Simulation summary

[r2SCAN] Sc3Te [P21/m]: formation energy = -0.60 eV per atom
[r2SCAN] Dy3Ni19B10 [C2/m]: formation energy = -0.45 eV per atom
[r²SCAN+rVV10] C₅H₇N₂O₃PZn [P2₁/c, #14]: formation energy = -0.62 eV per atom
[r²SCAN+rVV10] Sr₂Cu₂ThSe₅ [C2/m, #12]: formation energy = -1.62 eV per atom
[r2SCAN] Ta₂Pt₉Al [P4/mmm, #123]: formation energy = -0.71 eV per atom
[r²SCAN+rVV10] K₂Hg₃Br₈ [C2/m, #12]: formation energy = -0.96 eV per atom
[r2SCAN] CeNi₅In [P6₃/mmc, #194]: formation energy = -0.31 eV per atom
[r2SCAN] Ce₂Pd₂In [P4/mbm, #127]: formation energy = -0.81 eV per atom
[r²SCAN+rVV10] Pr2Ni2I [Cmcm]: formation energy = -0.73 eV per atom
[r2SCAN] Sc₃Ge₇ [Cmmm, #65]: formation energy = -0.45 eV per atom
[r²SCAN+rVV10] NbF₅ (niobium pentafluoride) [Pnma, #62]: formation energy = -3.33 eV per atom; vs measured: NbF5 (C2/m): formation enthalpy = -1814 kJ/mol (at 298 K, by fluorine combustion calorimetry)
[r2SCAN] Ti₂RuPt [Cmcm, #63]: formation energy = -0.86 eV per atom